Simulation summary

When CsPbIBr2 (P4/mmm) is calculated with LDA, the direction-averaged hole mass mh (harmonic mean) is 0.145 m_0.
When Si3C2Ge (Imm2) is calculated with PBEsol, the formation energy is 0.1 eV per atom.
When YLuZn17 (R3m) is calculated with LDA (remark: doubtful: it includes the strain energy of another functional's geometry), the ΔH_mix relative to Y2Zn17 (R-3m) and Lu2Zn17 (R-3m) is 0.113 meV/atom.
We ran PBE on the (11-20) surface plane of Si3GeSn2 (P3m1) (4.2 Å film with H-terminated surfaces) and found that its slab thickness between the outermost non-H nuclei is 2.191 Å and its closest contact distance among atoms other than hydrogen is 2.350 Å.
We ran PBEsol on the (11-20) surface plane of WC-type NbN (P-6m2) (film thickness 10.3 Å) and found that its electronic DOS in a window of about ±0.2 eV centered on the Fermi energy is 0.455 states/eV per atom.
When boron substituting for silicon in Ge3Si3N8 (P-6) (sublattice concentration 1/6) is calculated with LDA, the unit cell dimension a is 7.736 Å, the lattice constant c is 2.949 Å, the mean dopant–neighbour distance over the 4 closest atoms is 1.602 Å and the volume change per atom is -2.430 %.
When cadmium substituting for aluminum in RhCuAl4 (I422) (sublattice concentration 1/16) is calculated with PBE, the electronic DOS in a window of about ±0.4 eV centered on the Fermi energy is 0.423 states/eV per atom.
When NaBiO2 (C2/c) is measured, the volume is 15.60 Å³/atom (diffraction). When NaBiO2 (C2/c) is calculated with PBE, the V/N is 16 Å³ per atom.
When a neutral bismuth vacancy defect (4-fold site) in Y2PdNiBi2 (R3m) (24-atom cell, chemical potentials of the pure elements) is calculated with PBE (remark: doubtful: it includes the strain energy of another functional's geometry), the formation energy is 3.2 eV.
When the (010) surface plane of MgZnO2 (Cm) (film thickness 4.9 Å) is calculated with PBEsol, the IP is 5.6 eV.
When the (11-20) surface of CdZnTe2 (P3m1) (4.5 Å film) is calculated with HSE06@PBE, the calculated Eg (direct) is 3.144 eV.
We ran PBE on the (010) surface plane of In3AlGaN2Sb3 (Cm) (film thickness 4.0 Å) and found that its calculated band gap is 1.5 eV.
We ran PBEsol on a freestanding sheet of CuSn3O4 and found that its average nearest-neighbor distance ⟨dNN⟩ is 2.042 Å, its thickness d from the bottommost to the topmost atom is 2.388 Å, its unit cell dimension a is 5.342 Å, its average nearest-neighbor distance around Sn (CN = 4) is 2.228 Å and its average nearest-neighbor distance around Cu (CN = 4) is 1.930 Å.
We ran r2SCAN on Ga3Al2InSb6 (Cm) (remark: doubtful: the cells may differ in a second way, such as a distortion that only some of them made, so their differences needn't come from the stated change) and found that its electronic DOS in a window of about ±0.4 eV centered on the Fermi energy is 0.360 states/eV per atom.
We ran PBEsol on the (100) surface of AgCuS (Cmcm) (7.8 Å film) and found that its surface energy per unit area is 0.3 J/m2.
When a neutral Cu interstitial in SiGe5N8 (Pm) (28-atom cell, from the pure elements) is calculated with r2SCAN+D3(BJ) (remark: doubtful: it includes the strain energy of another functional's geometry), the formation energy is 3.5 eV.
When Mo2WO9 (Cmmm) is calculated with MACE-MPA-0 (machine-learned potential) (remark: doubtful: the cell and its end members may not have kept one structure), the ΔH_mix relative to WO3 (P6/mmm) and MoO3 (P6/mmm) is -1.956 meV/atom.
When the (11-20) surface of SrAlGe (P-6m2) (6.5 Å film) is calculated with PBE, the average nearest-neighbor distance ⟨dNN⟩ is 2.761 Å, the film thickness t from the outermost nuclear positions is 4.543 Å and the shortest interatomic distance is 2.474 Å.
We ran PBE+D3(BJ) on a (110) slab of InAs (≈11 Å thick, As → Sb substitution at the outermost As sites) and found that its IP is 4.4 eV.
We ran PBE on L12 AlCu3 (remark: doubtful: it includes the strain energy of another functional's geometry) and found that its ΔH_mix from the Fm-3m end members Al and Cu is -177.8 meV/atom.
Measurements on MgZn2O3 (alloy, P63mc) find a band gap of 3.99 eV (film, optical transmission). When a neutral oxygen vacancy defect (site 5 of 6) in MgZn2O3 (P3m1) (simulation box of 36 atoms) is calculated with PBEsol, the calculated largest energy gap near the Fermi level is 1.592 eV and the calculated energy separation between the highest filled and lowest empty states is 1.592 eV.
When the (110) surface plane of Fe2Co3Al (P4/mmm) (film thickness 8.1 Å) is calculated with PBE, the net magnetic moment μ is 1.6 μB per atom.
When the (11-20) surface of InGa4Sb5 (R3m) (6.7 Å film) is calculated with PBE, the IP is 4.6 eV.
We ran PBEsol on ScInAl2O6 (Cm) (remark: doubtful) and found that its direction-averaged hole mass mh (harmonic mean) is 3.485 m_0.
Measurements on bulk ZnO (wurtzite, P63mc) find a band gap of 3.37 eV. We ran r2SCAN on the (10-10) surface plane of wurtzite ZnO (film thickness 5.7 Å) and found that its calculated band gap is 1.7 eV.
When Fe2CoNi (P4/mmm) is calculated with PBE (remark: without LO-TO splitting), the highest Γ-point phonon frequency is 249 cm^-1.
When the (010) surface plane of NbTiO4 (Cmmm) (film thickness 3.4 Å) is calculated with PBE, the electronic DOS in a window of about ±0.2 eV centered on the Fermi energy is 0.499 states/eV per atom.
We ran PBE on the (001) surface plane of Al2Si2O7 (C2/c) (film thickness 8.8 Å) (remark: doubtful: it includes the strain energy of another functional's geometry) and found that its surface energy per unit area is 1.4 J/m2.
Measurements on PbSe (Fm-3m) find a formation enthalpy of -24.6 kcal/mol (clausthalite). We ran r2SCAN on rock-salt PbSe (Fm-3m) and found that its formation energy is -0.7 eV per atom.
When a neutral tantalum vacancy defect (site 2 of 2) in Ta4MnS8 (P6_3/mmc) (simulation box of 26 atoms) is calculated with PBE (remark: doubtful), the electronic DOS in a window of about ±0.4 eV centered on the Fermi energy is 0.413 states/eV per atom and the DOS spin polarization near EF is 24.69 %.
When InGaAs2 (Amm2) is calculated with PBE, the V/N is 27 Å³ per atom.
When the (11-20) surface plane of SnGe (P3m1) (4.3 Å film with H-terminated surfaces) is calculated with PBEsol, the slab thickness between the outermost non-H nuclei is 2.375 Å and the closest contact distance among atoms other than hydrogen is 2.434 Å.